Simulation summary

## ordered Ge0.125Si0.875 (R-3m, no. 166), ε_biax = +1.6% in the (0001) plane
LDA results
average volume per atom: 22.1 Å3/atom

## Nd2MnIr4As3 (neodymium manganese iridium arsenide) (P-4m2, no. 115)
MACE-MPA-0 (machine-learned potential) results
average volume per atom: 18.3 Å3/atom

## GeSe2 (Fdd2, no. 43), ε_biax = -1.2% in the (100) plane
PET-OMat-S+D3(BJ) (machine-learned potential) results
average volume per atom: 28.5 Å3/atom

## Ta3CrAl2C2 (P3m1), +1% biaxial strain in the (0001) plane
PBEsol results
average volume per atom: 13.5 Å3/atom

## Co3AsO8 (R-3m, no. 166), P = 20 GPa
PBEsol results
average volume per atom: 8.9 Å3/atom

## C6H4ClNO2 (P1), at 6 GPa
PET-OMat-S+D3(BJ) (machine-learned potential) results
average volume per atom: 8.7 Å3/atom
expt.: C6H4ClNO2 (P1) at ambient pressure: volume 11.08 Å³/atom (90 K, diffraction)

## Ru2Te (ruthenium telluride) (P63/mmc, no. 194)
MS0 results
average volume per atom: 17.3 Å3/atom

## Cu2HgSiS2Te2 (Fmm2, no. 42)
PET-OMAD-S (machine-learned potential) results
average volume per atom: 22.9 Å3/atom

## RuPtNiAl (F-43m)
HSEsol results
average volume per atom: 13.0 Å3/atom

## Mg2CuGaSe4 (magnesium copper gallium selenide) (I-4, no. 82), P = 6 GPa
PET-OMAD-S (machine-learned potential) results
average volume per atom: 21.7 Å3/atom

## MgSiO3 (P21/c)
MACE-MPA-0 (machine-learned potential) results
average volume per atom: 10.9 Å3/atom
expt.: MgSiO3 (Pbca): volume 10.41 Å³/atom (diffraction)

## intermetallic Fe8Co3Pt2Ni3 (Amm2, no. 38), ε_biax = +0.8% in the (100) plane
EAM (force field) results
average volume per atom: 11.7 Å3/atom

## MgZnCo4S8 (F-43m)
PBEsol results
average volume per atom: 15.7 Å3/atom

## CsGa5S8 (C2/m)
MACE-MPA-0 (machine-learned potential) results
remark: doubtful: it relaxed to a cell whose proportions differ from the given one's by over 8%
average volume per atom: 26.1 Å3/atom

## PtRu (R-3m)
r2SCAN results
average volume per atom: 14.4 Å3/atom

## HfSSe (P63mc, no. 186), uniaxially strained by +0.75% along [1-100]
LDA results
average volume per atom: 22.5 Å3/atom